GGA-PBEsol gives RuB2 in Pmmn a density of states within about 0.4 eV of the Fermi level of 0.256 states/eV per atom.

GGA-PBE predicts that a neutral H interstitial defect (H_i) in AsFe2SbO6 in R3m (30 atoms/cell) (remark: doubtful) has a net spin moment of the cell of 0.112 μB and a largest spin moment on one atom of 3.755 μB.

HSE06+D3(BJ) predicts that a (11-20)-oriented In2GaAl2P5 surface in R3m (4.0-Å-thick slab) has a calculated smallest direct gap of 2.948 eV.

GGA-PBE predicts that Ta2AsP in Imm2 has a volume of 16.8 Å³/atom.

DFT-LDA predicts that Mn2V2O7 in C2/m has a lattice constant a of 6.139 Å, a lattice constant b of 8.501 Å, a lattice constant c of 4.960 Å, a density of 4.234 g/cm³, a mean distance to the nearest neighbour of 1.781 Å and a β of the conventional cell of 101.2 °. Experiment gives it a = 6.713, b = 8.725, c = 4.969 Å (beta, monoclinic, diffraction, on the paper's own axes) and a density of 3.8 g/cm³ (thortveitite type, X-ray).

HSE06@PBE predicts that a (11-20)-oriented Al2AsP surface in P3m1 (11.9-Å-thick slab) has an electron affinity of 3.59 eV.

PET-OMat-S (machine-learned potential) gives a neutral vacancy on the N sublattice (VN) (site 2 of 6) in ScGa2Al3N6 in Cm (36-atom supercell, referenced to the pure elements) a formation energy of 3.38 eV.

PBE+D3 predicts that the (001) surface of rock-salt RbCl in Fm-3m (13.1 Å film) (remark: doubtful: it includes the strain energy of another functional's geometry) has a surface energy of 0.20 J/m2.

GGA-PBEsol gives Hf2Zr2CN3 in R3m (remark: doubtful: it includes the strain energy of another functional's geometry) a formation energy of -1.74 eV/atom.

MACE-MPA-0+D3(BJ) (machine-learned potential) predicts that a neutral vacancy on the Zr sublattice (VZr) in Hf3Zr2Se10 in P-3m1 (45-atom supercell, referenced to the pure elements) has a formation energy of 7.39 eV.

GGA-PBEsol gives CsRbSnI6 in F-43m a calculated widest gap near the Fermi level of 1.875 eV and a calculated gap between filled and empty levels of 0.000 eV.

GLLB-SC predicts that CaC2-II has a calculated band gap of 4.10 eV.

GGA-PBE predicts that La2ScAlO6 in R-3 (remark: doubtful: the cell is unstable against strain in DFT) has an elastic constant C11 of 265.5 GPa, an elastic constant C12 of 150.8 GPa, an elastic constant C13 of 92.96 GPa, an elastic constant C33 of 281.4 GPa and an elastic constant C44 of 17.76 GPa.

HSE gives the (110) surface of rock-salt PbSe in Fm-3m (11.0 Å film) an electron affinity of 4.18 eV. As measured, PbSe (Fm-3m) has an electron affinity of 4.2 eV.

DFT-LDA gives In2GeSiO7 in Cm a hole mass (harmonic mean over directions) of 2.019 m_e.

GGA-PBEsol gives Co2ZrSi2 in I4/mmm a lattice constant a of 3.705 Å and a lattice constant c of 9.583 Å.